## monoclinic GaS₄Sb₃Te₂ (space group No. 8)
r2SCAN+D4 results
V/N: 26.4 A^3/atom

## monoclinic HfO₄Zr (space group No. 14)
GGA-PBEsol results
V/N: 12.6 A^3/atom

## CoNiCu2 (space group I-4m2)
SevenNet-0 (machine-learned potential) results
V/N: 11.4 A^3/atom

## GaNbS2Se2 (space group Pm)
optB88-vdW results
V/N: 23.5 A^3/atom

## monoclinic CLiNO (space group No. 8)
MACE-MPA-0+D3(BJ) (machine-learned potential) results
V/N: 11.5 A^3/atom

## rock-salt TiN (space group Fm-3m)
GGA-PBE results
V/N: 9.6 A^3/atom
experimental value: volume = 9.49 Å³/atom (diffraction)

## K2BaSnO4 (space group P-1)
MACE-MPA-0 (machine-learned potential) results
V/N: 18.2 A^3/atom

## monoclinic GaInN₃Sc (space group No. 8)
PET-MAD-S 1.6+D3(BJ) (machine-learned potential) results
V/N: 11.1 A^3/atom